Calculated properties

## triclinic calcium carbonate (CaCO₃) [P1̄]
r²SCAN results
volume per atom: 12 Å³/atom
experiment: volume = 11.35 Å³/atom (293 K, diffraction)

## BSeS [Aea2]
r²SCAN results
calculated energy band gap: 1.0 eV